Calculations on Li3PSe4 [I-42m] with optPBE-vdW yield a mean atomic volume of 23 Å^3/atom.
Calculations on VRh [Pmma] with PBEsol yield a formation energy from the elements of -0.4 eV atom⁻¹.
With PBEsol, we obtain for Nb8Mn [I4/mmm] a mean atomic volume of 17 Å^3/atom.
With Stillinger-Weber (force field), we obtain for Zn3HgS2Te2 [R3m, no. 160] a mean atomic volume of 25 Å^3/atom.
With PBEsol, we obtain for LiLaSTe [R-3m, no. 166] an effective mass of electrons of 1.08 m_0.
Calculations on K2GeBr4 [C2/m, no. 12] (lattice parameters set to K2SnBr4 values) with r2SCAN (remark: without LO-TO splitting) yield a top zone-centre optical mode of 139 cm⁻¹.
With PBEsol, we obtain for scandium hafnium tin nitride (ScHfSnN) [P-3m1, no. 164] a second-order elastic constant C33 of 255.7 GPa, a second-order elastic constant C44 of 88.39 GPa, a Poisson's ratio (Voigt–Reuss–Hill average) of 0.241, a polycrystalline longitudinal sound velocity of 5.322 km/s, a speed of sound (shear waves, polycrystal) of 3.110 km/s and a Debye temperature derived from elastic moduli of 404.4 K.
Calculations on Zn3Cd3Se2Te4 [Cm, no. 8] with r2SCAN yield a mean atomic volume of 30 Å^3/atom.
Calculations on potassium strontium lead selenide (K2SrPb2Se4) [C2/m, no. 12] with PBEsol (remark: without LO-TO splitting) yield a top zone-centre optical mode of 177 cm⁻¹.
Calculations on scandium zinc gallium sulfide (ScZn3GaS6) [R3m, no. 160] with r2SCAN (remark: doubtful: the result may have an error that comes from the set-up or the analysis) yield a first-shell ⟨d⟩ at the S site of 2.445 Å.
Calculations on Mg2YPt2 [I4/mmm] with HISS yield a computed energy gap of 0.0 eV.
Calculations on V2CAs2 [C2/m, no. 12] with LDA (VWN) yield a density of electronic states g(E) within roughly 0.4 eV on either side of the Fermi level of 0.656 states/eV per atom.
With PBEsol, we obtain for B19 PtNb (+1.6% uniaxial deformation along [001]) a density of electronic states g(E) within roughly 0.2 eV on either side of the Fermi level of 0.852 states/eV per atom, a mean magnitude of the group velocity on the Fermi surface of 4.035 10⁵ m/s, an E_strained − E_unstrained of 4.164 meV/atom and a uniaxial normal stress (compression negative) of 5.175 GPa.
Calculations on the Zn-Cu compound Zn2Cu [P4/nmm, no. 129] (lattice parameters set to Ag2Cu values) with OFR2 yield a density of electronic states g(E) within roughly 0.2 eV on either side of the Fermi level of 0.305 states/eV per atom.
With LDA, we obtain for Heusler SnRu2Ti [Fm-3m, no. 225] (remark: without LO-TO splitting) a top zone-centre optical mode of 231 cm⁻¹.
Calculations on scandium indium aluminum nitride (ScInAl2N4) [P-4m2, no. 115] (biaxially strained by +1.2% in the (100) plane) with PET-MAD-S 1.6 (machine-learned potential) yield an E_strained − E_unstrained of 4.003 meV/atom and an average in-plane normal stress (+ tensile, − compressive) of 4.202 GPa.
When TiO2 (anatase, I41/amd) is measured, the band gap is 3.2 eV. Calculations on hollandite TiO2 [I4/m] with DD-r2SCANH yield a computed energy gap of 4.8 eV.
Calculations on indium monosulfide (InS) [R-3m, no. 166] (applied [11-20]–[0001] shear of +1.5%) with SevenNet-0+D3(BJ) (machine-learned potential) yield an E_strained − E_unstrained of 0.153 meV/atom and a shear component of the stress tensor of 0.124 GPa.
Calculations on ordered PtI0.5Br1.5 [P1, no. 1] (biaxially strained by -1% in the (001) plane) with PBEsol yield a mean atomic volume of 29 Å^3/atom.
Calculations on ordered Mg0.5Zn0.5O [P4/mmm, no. 123] (1/1 superlattice) with r2SCAN yield a mean phonon thermal conductivity κph at a temperature of 300 K of 20.38 W/m·K, a basal-plane (⊥ c) lattice thermal conductivity at room temperature of 20.79 W/m·K and an orientation-averaged phonon thermal conductivity at room temperature for isotopically pure material of 20.95 W/m·K.
Calculations on Li2SrSnTe4 [I-42m] with PBEsol yield a mean atomic volume of 31 Å^3/atom.
Calculations on the Hf-Ti-Ru compound HfTi2Ru [P4/mmm, no. 123] with PET-OMat-S (machine-learned potential) yield a mean atomic volume of 17 Å^3/atom.
With HSE06, we obtain for the La-Au-Ni-Zn compound LaAuNiZn [R3m, no. 160] a mean atomic volume of 20 Å^3/atom.
Calculations on barium calcium magnesium oxide (BaCa2MgO) [P4/mmm, no. 123] (lattice parameters set to BaSr2MgO values) with WC (remark: without LO-TO splitting) yield a top zone-centre optical mode of 220 cm⁻¹.